DFT results

Pb₄SnS₃Te₂ (I4mm) was studied in r2SCAN meta-GGA, where its average volume per atom equals 29.6 A^3/atom.
CeOS (P3m1) was studied in PBE+D3(BJ), where its enthalpy of formation equals -2.57 eV/atom.
ruthenium monoaluminide (P2₁3) was studied in DFT (PBEsol), where its calculated VBM–CBM gap equals 0.00 eV. In experiments on RuAl (Pm-3m), the band gap is 0 eV (metallic, no gap).
Within rVV10, a two-dimensional crystal of ordered Sn₀.₅Ge₀.₅Bi₂Te₄ (C2/m) (2-layer-thick film) is found to have an E_vac − E_CBM of 4.56 eV.
Within B3LYP, ordered W₀.₅Mo₀.₅S₀.₅Te₁.₅ (P3̄m1) is found to have a calculated largest gap near EF of 0.850 eV and a calculated E_LUMO − E_HOMO of 0.850 eV.
Within DFT (PBEsol), a substitutional tin impurity at the antimony site (Sn_{Sb}) (next to 1 Al and 3 Ga) in GaAl₂Sb₃ (P3m1) (substituted fraction x = 1/12) is found to have a calculated largest gap near EF of 0.483 eV and a calculated E_LUMO − E_HOMO of 0.000 eV.
A neutral oxygen-site vacancy (V_{O}) (4-fold site) in ordered Hf₀.₅Zr₀.₂₅Ti₀.₂₅O₂ (P4̄2m) (24-site supercell) was studied in DFT (PBE), where its calculated largest gap near EF equals 2.448 eV and its calculated E_LUMO − E_HOMO equals 0.791 eV.
Within r2SCAN meta-GGA, a two-dimensional crystal of boron nitride (P6̄m2) (1-layer slab) is found to have an E_vac − E_CBM of 0.80 eV. Experiment gives BN (cubic, F-43m) an electron affinity of -0.3 eV.
A neutral palladium-site vacancy (V_{Pd}) in CsCl-type PdAl (32-atom simulation cell, Al-rich chemical potentials) was studied in PET-OMat-S (machine-learned potential), where its E_f equals -0.03 eV.
Within DFT (PBE), a neutral Hf vacancy (next to 3 C and 3 N) in Hf4Zr2C3N3 (Cm) (24-atom cell, from the pure elements) is found to have an E_f of 5.42 eV.
The (010) surface of Cu2Al3 (C2/m) (13.1 Å film) was studied in DFT (PBEsol), where its N(E) within ~0.2 eV of EF equals 0.343 states/eV per atom.
Within DFT-LDA, the (001) face of orthorhombic TiNiSi (Pnma) (film thickness 14.1 Å) is found to have a N(E) within ~0.2 eV of EF of 0.691 states/eV per atom.
A substitutional phosphorus impurity at the silicon site (P_{Si}) in ordered Ge₀.₈₇₅Si₀.₁₂₅ (Amm2) (substituted fraction x = 1/4) was studied in PET-MAD-S 1.6 (machine-learned potential), where its energy of substitution equals 0.46 eV.
The (10-10) surface of NiAs-type CrTe (P63/mmc) (3.5 Å film) was studied in DFT-LDA, where its vacuum work function equals 4.70 eV.
A two-dimensional crystal of MoSSe (P6₃mc) (2-layer-thick film) was studied in PBE+D3(BJ), where its cleavage energy Ecl equals 0.61 J/m2.
A sheet of HfZrSe2Te2 (P2/m) (2 layers) was studied in r2SCAN meta-GGA, where its N(E) within ~0.2 eV of EF equals 0.147 states/eV per atom.
Within DFT-LDA, a two-dimensional crystal of SnHfO₃ (R3̄) (1-layer slab) is found to have an ionization potential of 5.55 eV.
The (010) surface of LiAgTa2Te6 (C2/m) (3.7 Å film) was studied in DFT (PBEsol), where its surface formation energy equals 0.53 J/m2.
A substitutional arsenic impurity at the selenium site (As_{Se}) (next to 3 Mo) in TiMoSe₄ (P6̄m2) (As doping level: 6.25%) was studied in PBE+D3(BJ), where its N(E) within ~0.4 eV of EF equals 0.453 states/eV per atom.
Within HSE06@PBE, the (112̄0) face of ordered AlP₀.₅As₀.₅ (R3m) (film thickness 3.9 Å) is found to have a calculated VBM–CBM gap of 2.94 eV.
A substitutional antimony impurity at the sulfur site (Sb_{S}) (site 6 of 10) in a sheet of Hf₂ZrNb₂S₁₀ (Sb doping level: 10%) was studied in DFT-LDA (remark: doubtful), where its vacuum work function equals 5.62 eV.
The (100) face of TiVO₄ (P4̄2₁m) (film thickness 6.9 Å) was studied in PBE+U, where its vacuum work function equals 6.36 eV.
M'-lutetium orthotantalate (P2/c) was studied in DFT (PBEsol), where its average electron effective mass equals 1.88 m_0.
Within revPBE, the (112̄0) face of MgHgZnS₃ (P3m1) (film thickness 7.9 Å) is found to have an E_vac − E_CBM of 4.02 eV.